formula & space group & case & theory & remark & result & experiment \\
\hline
La$_{4}$Pb$_{3}$ & R-3, No. 148 & - & r²SCAN & doubtful & lowest optical phonon frequency at Γ (imaginary shown as negative) -31.24 cm^-1 & - \\
ordered Cd$_{0.5}$Hg$_{0.5}$Se$_{0.25}$Te$_{0.75}$ & Cm, No. 8 & - & r²SCAN & - & formation enthalpy -0.39 eV/atom & - \\
C$_{24}$H$_{15}$F$_{6}$O$_{8}$PS$_{8}$ & P-1, No. 2 & - & HSE06+D3 & - & calculated minimum vertical band gap 0.359 eV & - \\
TiRh$_{4}$Zn$_{2}$Ge & P4/mmm, No. 123 & P4/mmm configuration, 33% heteroatomic pairs & HISS & - & electronic DOS in a window of about ±0.4 eV centered on the Fermi energy 0.192 states/eV per atom & - \\
TaMoCo$_{3}$Al$_{3}$ & Pmm2, No. 25 & - & GGA-PBEsol & - & lattice parameter along the a axis 2.799 angstrom; b lattice parameter 4.304 angstrom; c lattice constant 8.783 angstrom; density 8.389 g/cm^3; mean nearest-neighbor separation 2.484 angstrom & - \\
LiFeBr$_{2}$I$_{2}$ & C2, No. 5 & - & HSE & doubtful & electron band mass 7.55 m_0 & - \\
HfNb$_{2}$MoS$_{8}$ & Imm2, No. 44 & - & rev-vdW-DF2 & - & formation enthalpy -1.19 eV/atom & - \\
Pt$_{2}$Al$_{3}$ & P-3m1, No. 164 & -1.2% axial strain in the [0001] direction & GGA-PBEsol & without LO-TO splitting & ω$_{max}$(Γ) 371 cm^-1 & - \\
Sc$_{2}$BiSbO$_{6}$ & R3, No. 146 & - & HSE & - & calculated band gap 4.41 eV & - \\
ordered Mo$_{0.5}$W$_{0.5}$N$_{2}$ & P-6m2, No. 187 & (11-20) plane strained biaxially by +3%, remaining dimensions unchanged & GGA-PBEsol & - & direction-averaged hole mass m$_{h}$ (harmonic mean) 0.441 m_0; strain energy 48.51 meV per atom; mean in-plane stress (negative in compression) 26.07 GPa & - \\
Nb$_{2}$V$_{2}$B$_{3}$ & C2/m, No. 12 & - & SCAN+rVV10 & doubtful: it includes the strain energy of another functional's geometry & formation enthalpy -0.41 eV/atom & - \\
Tl$_{2}$SeCl$_{4}$Br$_{2}$ & I4/mmm, No. 139 & under biaxial strain of +3% in the (001) plane & HSE & doubtful: two programs disagree under PBEsol & direction-averaged hole mass m$_{h}$ (harmonic mean) 1.463 m_0 & - \\
CrMnO$_{2}$F$_{2}$ & Cmmm, No. 65 & - & r²SCAN+rVV10 & - & electronic DOS in a window of about ±0.2 eV centered on the Fermi energy 0.083 states/eV per atom; spin polarization ratio near the Fermi energy 100 %; maximum local spin moment 3.480 μB & - \\
lutetium arsenate & P2$_{1}$/c, No. 14 & - & DD-RSH-CAM & - & calculated band gap 5.62 eV & - \\
platinum pernitride & Pa-3, No. 205 & uniaxial ε_[001] = +1.5%, ε$_{⊥}$ = 0 & GGA-PBEsol & doubtful & electron band mass 0.57 m_0 & - \\
tetragonal chromium monoboride & I4$_{1}$/amd, No. 141 & under 10 GPa & r²SCAN & - & lattice parameter along the a axis 2.874 angstrom; c lattice constant 15.46 angstrom; density 6.532 g/cm^3; mean nearest-neighbor separation 1.941 angstrom; minimum distance from Cr to its nearest neighbors 2.125 angstrom; d$_{max}$ from Cr to its first coordination shell 2.232 angstrom & CrB (MoB type (low-temperature modification), I41/amd) at ambient pressure: a = 2.94, c = 15.72 Å; CrB (tetragonal, I41/amd) at ambient pressure: density = 6200 kg/m³ \\
monoclinic Ba$_{2}$BiTaO$_{6}$ & - & - & r²SCAN & - & formation enthalpy -2.81 eV/atom & - \\
orthorhombic magnesium silicon nitride & - & -0.8% axial strain in the [001] direction & mBJ & - & electron band mass 0.39 m_0 & - \\
Cs2VCl5Br & I4mm & - & PET-OMat-S (machine-learned potential) & without LO-TO splitting & ω$_{max}$(Γ) 305 cm^-1 & - \\
Ca$_{2}$NiCd$_{3}$Ga$_{4}$ & P-4m2, No. 115 & - & r²SCAN & - & cell volume per atom 20.9 Å³ per atom & - \\
CoPdNi$_{4}$ & C2/m, No. 12 & uniaxial ε_[100] = +3%, ε$_{⊥}$ = 0 & GGA-PBEsol & - & magnetic moment per atom 0.78 μ_B/atom & - \\
Pb$_{2}$CdSnTe$_{4}$ & Fmmm, No. 69 & - & r²SCAN & - & lattice parameter along the a axis 9.061 angstrom; b lattice parameter 9.063 angstrom; c lattice constant 12.71 angstrom; density 7.357 g/cm^3; mean nearest-neighbor separation 3.136 angstrom & - \\
CaPdO3 & P63/mmc & - & HSE & - & density 5.103 g/cm^3; mean nearest-neighbor separation 2.111 angstrom; lattice parameter along the a axis 5.268 angstrom; c lattice constant 5.267 angstrom; avg. NN distance at the Ca site (18 neighbors) 3.004 angstrom & - \\
MgRu$_{2}$CoC & P4/mmm, No. 123 & - & GGA-PBEsol & - & incompressibility 236 GPa & - \\
CoPtCuAl$_{3}$ & Pmm2, No. 25 & - & WC & - & electronic DOS in a window of about ±0.2 eV centered on the Fermi energy 0.879 states/eV per atom; spin polarization ratio near the Fermi energy -60.04 %; maximum local spin moment 1.330 μB & - \\
AgCuSnTe$_{3}$ & P2$_{1}$/m, No. 11 & -0.8% axial strain in the [100] direction & r²SCAN & - & electronic DOS in a window of about ±0.4 eV centered on the Fermi energy 0.441 states/eV per atom; strain energy 0.396 meV per atom; uniaxial tensile stress (negative in compression) -0.530 GPa & - \\
cadmium tin phosphide chalcopyrite & - & - & HSE & - & calculated minimum vertical band gap 1.209 eV & band gap = 1.17 eV (chalcopyrite, direct, lowest interband transition A) \\
Cu$_{3}$AgAl$_{3}$ & R3, No. 146 & - & EAM (force field) & - & energy measured from that of the P1 ordering with an unlike-pair fraction of 50% 0.514 meV per atom & - \\
chalcopyrite silver aluminum selenide & I-42d, No. 122 & - & DFT-LDA & - & cell volume per atom 23.3 Å³ per atom & volume = 23.83 Å³/atom (diffraction) \\
NiCo$_{2}$Sn$_{2}$ & Pmma, No. 51 & - & r²SCAN & - & electronic DOS in a window of about ±0.2 eV centered on the Fermi energy 0.598 states/eV per atom; spin polarization ratio near the Fermi energy -19.19 %; maximum local spin moment 0.879 μB & - \\
MoIrAu & P2$_{1}$/m, No. 11 & - & r²SCAN & - & density 17.35 g/cm^3; mean nearest-neighbor separation 2.721 angstrom; lattice parameter along the a axis 4.821 angstrom; b lattice parameter 4.564 angstrom; c lattice constant 4.859 angstrom; lattice angle β of the conventional cell 119.7 deg & - \\
SrMg$_{2}$Ni & Cmcm, No. 63 & - & BEEF-vdW & doubtful: the k-mesh, or the interpolation on it, may be too coarse & electronic DOS in a window of about ±0.2 eV centered on the Fermi energy 0.703 states/eV per atom & - \\